First-principles data

formula, space group, case, theory, remark, result, expt.
δ-WN, P-6m2, -, PBEsol, -, lattice parameter a 2.843 Å; c lattice constant 2.878 Å; density ρ 16.30 g/cm³; mean distance to the closest neighbouring atom 2.183 Å, "a = 2.893, c = 2.826 Å (delta, hexagonal), density 15940 kg/m³ (hexagonal)"
Al3 Co1 Pt1 Ru1, "P4mm, tetragonal", -, PBE, -, density of states within about 0.2 eV of the Fermi energy 0.327 states/eV per atom; spin polarization near E_F 6.98 %; maximum site-projected spin moment 0.391 μB, -
ferroelectric LiNbO3, -, +4.5% shear strain between [1-100] and [0001], PBE, -, mean distance to the closest neighbouring atom 1.909 Å; shortest O–X distance (X in the first shell) 1.856 Å; maximum first-shell O–neighbour separation r_max 2.275 Å, -
TaWMo2C4, P-6m2, +1.5% uniaxial strain along [1-100], PET-OMat-S (machine-learned potential), -, volume per atom 12 Å³ per atom, -
S1 Se3 Ta1 W1, "P3m1, trigonal", -3.6% biaxial strain in the (11-20) plane, rVV10, -, lattice parameter a 3.320 Å; c lattice constant 12.32 Å; density ρ 8.710 g/cm³; mean distance to the closest neighbouring atom 2.525 Å; shortest Ta–X distance (X in the first shell) 2.575 Å; maximum first-shell Ta–neighbour separation r_max 2.613 Å, -
Al1 In2 N3, "R3, rhombohedral", -, r2SCAN, -, hole conductivity effective mass (directional harmonic mean) 0.398 m_e, -
BaSrZr2O6, Amm2, -, revPBE, doubtful: it includes the strain energy of another functional's geometry, enthalpy of formation -3.1 eV per atom, -
Al1 Cl4 Cu1, "P-42c, tetragonal", -, PBEsol, -, m_e* 0.40 m_e, -
GaAl2PAs2, P3m1, -, PBEsol, -, lattice parameter a 3.961 Å; c lattice constant 9.709 Å; density ρ 3.833 g/cm³; mean distance to the closest neighbouring atom 2.408 Å; shortest P–X distance (X in the first shell) 2.365 Å; maximum first-shell P–neighbour separation r_max 2.403 Å, -
6H-ZnS, P63mc, -1.6% biaxial strain in the (0001) plane, PBEsol, -, volume per atom 19 Å³ per atom, "unstrained ZnS (8-layer polytype, P63mc): volume 19.71 Å³/atom (diffraction)"
Rh2NiCu, Cm, -, LDA, -, density of states within about 0.2 eV of the Fermi energy 1.459 states/eV per atom; mean Fermi velocity ⟨v_F⟩ 2.055 10⁵ m/s, -
Ag2 Cu4 Ga1 Sn1, "Amm2, orthorhombic", +2% biaxial strain in the (010) plane, MACE-MPA-0 (machine-learned potential), -, strain energy E_s 1.521 meV atom⁻¹; average of the two in-plane principal stresses (tension taken as positive) 0.785 GPa, -
H6 Li1 Pb1 Ti1, "F-43m, cubic", -, LDA, -, magnetization M 0.0 μ_B/atom, -
Cd1 Pb3 S4, "Pmmm, orthorhombic", -, r2SCAN, -, hole conductivity effective mass (directional harmonic mean) 0.121 m_e, -
ordered In0.5Al0.5As, "P3m1, trigonal", -, r2SCAN, -, bulk modulus 66 GPa, -
GaAlN2, P3m1, on the lattice of InAlN2, PBEsol0, -, theoretical E_g 3.4 eV, -
GeIn2S2Te2, R3m, -, rev-vdW-DF2, -, density of states within about 0.2 eV of the Fermi energy 0.515 states/eV per atom, -
rutile TiO2, P42/mnm, -, PBEsol, -, static dielectric constant ε_0 446, "static permittivity 100 (rutile, static)"
C15 CaAl2, Fd-3m, -, PET-OMAD-S (machine-learned potential), -, G_VRH 36.46 GPa; polycrystalline Young's modulus (Hill) 89.37 GPa; C11 103.7 GPa; C12 29.60 GPa; C44 36.06 GPa; Poisson's ratio (Hill) 0.226, "Young's modulus 85.5 GPa (nanoindentation), C11 97 GPa"
N1 Zr3, "R-3c, rhombohedral", -1.5% biaxial strain in the (0001) plane, r2SCAN, -, electronic DOS g(E_F) 0.783 states/eV per atom; strain energy E_s 6.912 meV atom⁻¹; average of the two in-plane principal stresses (tension taken as positive) -4.045 GPa, -
Cu1 In1, "Pm-3m, cubic", -, PBEsol, -, enthalpy of formation 0.1 eV per atom, -
Ga6SbAs5, P3m1, +1.5% biaxial strain in the (11-20) plane, PBEsol, -, strain energy E_s 4.236 meV atom⁻¹; average of the two in-plane principal stresses (tension taken as positive) 1.962 GPa, -
Sc3InN4, P-43m, -0.5% biaxial strain in the (111) plane, PET-OMat-S+D3(BJ) (machine-learned potential), -, strain energy E_s 0.537 meV atom⁻¹; average of the two in-plane principal stresses (tension taken as positive) -1.189 GPa, -
wurtzite AlSb, -, -, PBEsol, -, volume per atom 29 Å³ per atom, AlSb (F-43m): volume 28.86 Å³/atom (diffraction)
In8 S2 Se3 Te3, "P3m1, trigonal", -2.4% uniaxial strain along [1-100], PBE+D3(BJ), -, strain energy E_s 2.839 meV atom⁻¹; axial stress under uniaxial loading (tensile positive) -1.219 GPa, -
spinel V3O4, -, -2.4% biaxial strain in the (001) plane, PBEsol, -, volume per atom 10 Å³ per atom, -
Na2 Nb1 O6 Ta1, "R-3, rhombohedral", -, SevenNet-0 (machine-learned potential), -, enthalpy of formation -2.6 eV per atom, -
Al10 Ti1 W1, "P312, trigonal", -2% uniaxial strain along [0001], PBEsol, doubtful, density of states within about 0.4 eV of the Fermi energy 0.471 states/eV per atom, -
Mo5 N6 Zr1, "C2/m, monoclinic", -0.8% biaxial strain in the (001) plane, r2SCAN, -, density of states within about 0.4 eV of the Fermi energy 0.376 states/eV per atom; strain energy E_s 2.750 meV atom⁻¹; average of the two in-plane principal stresses (tension taken as positive) -5.126 GPa, -
C5 Ge3 Pb4 Sn4, "P3m1, trigonal", -, optB88-vdW, -, density of states within about 0.4 eV of the Fermi energy 0.313 states/eV per atom, -
C2 Cd3 Te2 Zn3, "Cmm2, orthorhombic", +3.6% biaxial strain in the (001) plane, PET-OMAD-S (machine-learned potential), -, strain energy E_s 16.51 meV atom⁻¹; average of the two in-plane principal stresses (tension taken as positive) 3.553 GPa, -
Al1 Cu2 O4 Sc1, "P2/m, monoclinic", -, GW (G0W0@PBE), -, theoretical E_g 3.0 eV, -